According to r2SCAN meta-GGA, AgLuSe₃Sr [Cmcm] has an orientationally averaged effective hole mass (harmonic average) of 0.453 mₑ.

At the DFT (PBEsol) level, cubic HgTe [F-43m] (uniaxial [111] strain of +3%, laterally clamped) shows a strain energy Es of 6.472 meV/atom and a stress along the uniaxial loading direction (positive for tension) of 1.996 GPa.

According to DFT (PBEsol), CsNaTe [P-6m2] (remark: without LO-TO splitting) has a highest Γ-point phonon frequency of 193 cm-1.

According to HSE06 hybrid DFT, HgS₃Zn₂ [C2] has a calculated lowest direct bandgap of 2.578 eV.

At the TM level, SrSiO3 [Pm-3m] (+1.5% uniaxial strain along [110]) shows a volume of 10.0 A^3/atom. Measurements on unstrained SrSiO3 (C2/c) find a volume of 14.87 Å³/atom (293 K, diffraction).

At the DFT (PBEsol) level, GaLiPdZr [F-43m] (remark: doubtful) shows an εs of 27.1.

At the TASK level, InAl4SbAs4 [R3m] (+1% biaxial strain in the (11-20) plane) shows a calculated band gap of 1.66 eV.

According to DD-RSH-CAM, Br₂CsIn [R-3m] has a calculated band gap of 4.33 eV.

At the r2SCAN meta-GGA level, ordered In₀.₅Ga₀.₅As₀.₂₅P₀.₇₅ [R3m] (pressurized to 2 GPa) shows a volume strain εV of -2.812 %.

At the r2SCAN meta-GGA level, IrLiNb [P-62m] shows a formation energy per atom of -0.26 eV/atom.

At the PET-OMat-S+D3(BJ) (machine-learned potential) level, Ba₂H₆Os [Fm-3m] shows a volume of 14.3 A^3/atom.

According to DFT (PBEsol), WCu2In [P4/mmm] has a Debye temperature from elastic wave velocities of 298.6 K.

At the SOGGA level, AgGa₂NaTe₄ [I-4] shows an orientationally averaged effective hole mass (harmonic average) of 0.218 mₑ and a highest zone-center phonon frequency of the computed cell of 208.3 cm-1.

According to HSE06 hybrid DFT, Cl₆GeKTl [F-43m] has a density of 3.548 g/cc, a mean nearest-neighbour distance of 2.573 Å, an a-axis length of 9.967 Å and a mean distance d_avg of the 12 nearest atoms from the Tl site of 3.529 Å.

At the SevenNet-l3i5 (machine-learned potential) level, ordered Cd₀.₂Hg₀.₈S₀.₆Te₀.₄ [Cm] shows a volume of 30.5 A^3/atom.

At the PBEsol+D3 level, Na2Mg2AsSb [P4mm] shows a volume of 24.1 A^3/atom.